{"compound": "MgCuAl", "space_group": "Imma", "method": "r²SCAN", "volume [Å^3/atom]": 15.5}
{"compound": "B-type Ho₂O₃", "measured": "Ho2O3 (Ia-3): volume = 14.91 Å³/atom (diffraction)", "method": "r²SCAN", "volume [Å^3/atom]": 13.4}
{"compound": "AgBi15Ge16Te48", "space_group": "C2", "method": "r²SCAN+rVV10", "volume [Å^3/atom]": 33.6}
{"compound": "Ca₂Co₃O₈", "space_group": "C2/m", "method": "r²SCAN", "volume [Å^3/atom]": 11.0}
{"compound": "TiNb₂", "space_group": "Cmcm", "system": "no spin", "method": "r²SCAN", "volume [Å^3/atom]": 17.6}
{"compound": "Ca₂P₂S₆", "space_group": "P2₁/c", "method": "r²SCAN", "volume [Å^3/atom]": 22.1}
{"compound": "Hg₃Cd₈OsSe₁₂", "space_group": "P1", "system": "no spin", "method": "r²SCAN+rVV10", "volume [Å^3/atom]": 27.9}
{"compound": "InSbSe", "space_group": "Pm", "method": "rev-vdW-DF2", "volume [Å^3/atom]": 33.6}
{"compound": "Cs₂ZnBr₄", "space_group": "Pnma", "measured": "volume = 38.24 Å³/atom (diffraction)", "method": "r²SCAN+rVV10", "volume [Å^3/atom]": 36.8}
{"compound": "ScMg₂Ni", "space_group": "I4/mmm", "method": "r²SCAN", "volume [Å^3/atom]": 18.7}
{"compound": "AuCN", "space_group": "P6mm", "method": "r²SCAN+rVV10", "volume [Å^3/atom]": 16.2}
{"compound": "CdZn₄TeSe₄", "space_group": "I4̄m2", "method": "r²SCAN+rVV10", "volume [Å^3/atom]": 24.6}